Computed values

Formula, Symmetry, System, Functional, Remark, Result, experiment
RuIr, P-3m1, biaxially strained by -1% in the (0001) plane, SCAN, -, "mean Fermi velocity 5.695 10⁵ m/s; energy relative to the unstrained cell 6.481 meV/atom; mean in-plane stress, positive in tension -8.071 GPa", -
PdS, P6₃/mmc, biaxially strained by -2% in the (0001) plane, DFT-LDA, doubtful, mean Fermi velocity 3.422 10⁵ m/s, -
La₂AgHg, Fm-3m, -, SG4, -, mean Fermi velocity 3.763 10⁵ m/s; shear modulus (Hill average) 13.96 GPa; Young's modulus (Hill average) 38.73 GPa; elastic constant C11 64.20 GPa; elastic constant C12 53.64 GPa; elastic constant C44 26.12 GPa, -
Zr₂SnB, R-3m, -, HSE06 hybrid DFT, doubtful, mean Fermi velocity 7.009 10⁵ m/s, -
Zr2PbB, R-3m, on the lattice of Zr2GaB, TASK, doubtful, mean Fermi velocity 5.882 10⁵ m/s, -
CuGaSeTe, R3m, -, MN12-L, doubtful, mean Fermi velocity 3.779 10⁵ m/s, -
TiMoRu₂, P4/mmm, biaxially strained by -1.6% in the (100) plane, DFT-LDA, -, mean Fermi velocity 4.076 10⁵ m/s, -
CsCl-type MnPd, -, biaxially strained by -1% in the (111) plane, r2SCAN meta-GGA, not the ground state; doubtful, mean Fermi velocity 5.477 10⁵ m/s, -
NiAs-type ScTe, -, -, DFT-LDA, doubtful, mean Fermi velocity 3.115 10⁵ m/s, -
Te2Se, P-3m1, -, r2SCAN+D3(BJ), -, mean Fermi velocity 6.168 10⁵ m/s; energy relative to the P63mc structure 25.59 meV/atom, -
BaGe2, P6/mmm, -, rev-vdW-DF2, doubtful, mean Fermi velocity 5.419 10⁵ m/s, -
L12 Ni3Sn, Pm-3m, -, LAK, -, mean Fermi velocity 1.508 10⁵ m/s, -
L12 Cu₃Ag, -, -, WC, doubtful, mean Fermi velocity 8.437 10⁵ m/s, -
SiPd₂, I4/mmm, -, r2SCAN meta-GGA, doubtful, mean Fermi velocity 8.284 10⁵ m/s, -
ScWB₂, Amm2, at the lattice parameters of TiWB₂, DFT-LDA, doubtful, mean Fermi velocity 5.040 10⁵ m/s, -
TiN, P6₃/mmc, 1.5 GPa, WC, doubtful, mean Fermi velocity 3.515 10⁵ m/s, -
3R-NbS2, R3m, -, r2SCAN+rVV10, -, mean Fermi velocity 2.210 10⁵ m/s, -
W₃Al, P4/mmm, -, DFT (PBEsol), doubtful, mean Fermi velocity 3.635 10⁵ m/s, -
L12 PtCu₃, -, uniaxial strain ε = +3% along [110], r2SCAN-L, doubtful, mean Fermi velocity 5.708 10⁵ m/s, -
ZrZnPbAl, Pmmm, -, HSE06 hybrid DFT, doubtful, mean Fermi velocity 7.567 10⁵ m/s, -
WCo₂Ni, P4/mmm, uniaxial strain ε = +2.4% along [001], BEEF-vdW, -, "mean Fermi velocity 2.247 10⁵ m/s; energy relative to the unstrained cell 4.908 meV/atom; uniaxial stress, positive in tension 5.681 GPa", -
CrS, P6₃/mmc, at the lattice parameters of CrSe, MS0, doubtful, mean Fermi velocity 2.804 10⁵ m/s, -
IrO₂, R-3m, -, rev-vdW-DF2, -, mean Fermi velocity 2.330 10⁵ m/s, -
RuPd₃, Pm-3m, at the lattice parameters of FePd₃, LAK, doubtful, mean Fermi velocity 3.363 10⁵ m/s, -
Ti, P6/mmm, uniaxial strain ε = +0.5% along [0001], r2SCAN meta-GGA, -, "mean Fermi velocity 2.187 10⁵ m/s; energy relative to the unstrained cell 0.364 meV/atom; uniaxial stress, positive in tension 1.241 GPa", -
V₂C, P-3m1, -, HSE06 hybrid DFT, doubtful, mean Fermi velocity 2.804 10⁵ m/s, -
Co2FeSi, Fm-3m, +3.6% shear strain between [001] and [110], DFT-LDA, -, mean Fermi velocity 1.938 10⁵ m/s; spin polarisation near the Fermi level -71.14 %; largest spin moment on one atom 2.679 μB, "unstrained Co2FeSi (L2_1 full Heusler, Fm-3m): ordered moment 2.6 μB (for Fe, 300 K, XMCD at L2)"
LaBi, P4/mmm, 1.5 GPa, r2SCAN meta-GGA, doubtful, mean Fermi velocity 3.653 10⁵ m/s, -
ScPt₂Zn, P4/mmm, -, DFT (PBEsol), doubtful, mean Fermi velocity 7.368 10⁵ m/s, -
AgCu, P4/mmm, -, WC, doubtful, mean Fermi velocity 11.62 10⁵ m/s, -
ordered InAs₀.₅P₀.₅, P4/mmm, shear strain of +0.75% between the [001] and [110] directions, rVV10, doubtful, mean Fermi velocity 6.341 10⁵ m/s, -
PdAgGa2, P4/mmm, -, HSE06 hybrid DFT, doubtful, mean Fermi velocity 11.51 10⁵ m/s, -